First-principles data

Hf4AuGeC2 [#187] was studied in r2SCAN+SOC (remark: doubtful: the average over energy may be far from the value at the Fermi level itself, and can even change the other way), where its electronic density of states near the Fermi level (within about 0.2 eV) equals 0.426 states/eV per atom. Within DFT-LDA, rhombohedral graphite (C) [R-3m] is found to have an atomic volume of 8.6 A^3/atom. When C (R-3m) is measured, the volume is 8.74 Å³/atom (diffraction). Zr2Mo [#164] was studied in GGA-PBEsol, where its ΔEf equals 0.06 eV/atom. TiTa3 [#123] was studied in vdW-DF3-opt1, where its electronic density of states near the Fermi level (within about 0.2 eV) equals 1.629 states/eV per atom and its average Fermi velocity equals 4.136 10⁵ m/s. ordered Ba2AsBr0.5I0.5 [#166] was studied in r2SCAN0+SOC, where its computed minimum direct band gap equals 2.641 eV. CsYTlInI6 [#146] was studied in GGA-PBEsol (remark: doubtful), where its me* equals 2.16 mₑ. Within PET-OMAD-S (machine-learned potential), CuAg3 [Pm-3m] (remark: without LO-TO splitting) is found to have a highest optical phonon frequency at Γ of 192 cm-1. D022 VPt3 (+3% (100) biaxial strain, out-of-plane dimension fixed) was studied in r²SCAN, where its softest optical mode frequency at q = 0 (negative if unstable) equals 88.68 cm-1.